Calculated properties

BLYP run on BaBiCuS2Se (Cmcm) finished: electron effective mass m* = 0.31 m_e
DFT-LDA run on monoclinic Zr3PbBa2O9 (C2), +1.2% biaxial strain in the (100) plane finished: electron effective mass m* = 0.62 m_e
GLLB-SC run on monoclinic InAlGa4Sc2O12 (C2), -2% uniaxial strain along [100] (remark: doubtful: the differences between the cells may be largely numerical noise or rounding) finished: electron effective mass m* = 0.40 m_e
HSE06 hybrid DFT run on rhombohedral CuK5Sb2 (R-3m) finished: electron effective mass m* = 0.19 m_e
r2SCAN meta-GGA run on tetragonal InAlAgLiS4 (I-4) finished: electron effective mass m* = 0.30 m_e
r2SCAN+D3(BJ) run on trigonal V2Pd3S8 (P-3m1) finished: electron effective mass m* = 0.88 m_e
TM run on orthorhombic MgCuRbS2 (Cmme) (remark: doubtful) finished: electron effective mass m* = 0.40 m_e
r2SCAN+rVV10 run on monoclinic SnGe3Se3Te (Pm), +3.38% shear strain between [010] and [100] finished: electron effective mass m* = 0.24 m_e
GLLB-SC run on triclinic AuAl3O6 (P-1), at 2 GPa finished: electron effective mass m* = 2.82 m_e
HSE06+D3 run on triclinic C12H4F4Cl2Se2 (P-1), -1% uniaxial strain along [010] (remark: doubtful) finished: electron effective mass m* = 2.95 m_e
PBEsol+D3(BJ) run on Cs3NaSe4 (Immm), on the lattice of Cs3NaTe4 finished: electron effective mass m* = 0.44 m_e
optB88-vdW run on orthorhombic TaInO4 (Cmcm), -2.4% biaxial strain in the (001) plane, other dimensions held finished: electron effective mass m* = 0.59 m_e
AM05 run on wurtzite ZnTe, -3% biaxial strain in the (11-20) plane finished: electron effective mass m* = 0.19 m_e; vs expt.: unstrained ZnTe (F-43m): electron mass 0.13 m_e
mTASK run on monoclinic ZrGeSi2O8 (Pm) finished: electron effective mass m* = 0.82 m_e
HSE06+D3 run on monoclinic C24H16S2 (P21/c) finished: electron effective mass m* = 1.96 m_e
DFT (PBEsol) run on tetragonal K3CsCl8F4 (I4/mmm) finished: electron effective mass m* = 0.49 m_e